Calculations on L21 SnFe2Ti with DFT-r2SCAN yield a density of 8.580 g/cm³, a mean distance to the nearest neighbour of 2.596 Å, a lattice constant a of 5.995 Å and a mean distance from the Fe site to its 8 nearest neighbours of 2.596 Å. In the lab, SnFe2Ti (Fm-3m) shows a = 6.062 Å (polycrystal, 95.68% dense, 295 K, powder X-ray diffraction).
Calculations on A15 Ta3Sb with DFT-PBEsol (remark: without LO-TO splitting) yield a highest zone-center phonon of 219 cm⁻¹.
With DFT-PBEsol, we obtain for antifluorite potassium selenide a Poisson's ratio (Hill average) of 0.288, a longitudinal speed of sound in a polycrystal of 3.513 km/s, a transverse speed of sound in a polycrystal of 1.918 km/s and an elastic Debye temperature of 191.8 K.
With DFT-PBEsol, we obtain for rock-salt KBr (Fm-3m) (at 1.5 GPa) a theoretical smallest direct gap of 4.537 eV. Experimentally, KBr (rock-salt, Fm-3m) at ambient pressure has a band gap of 7.5 eV (approximate).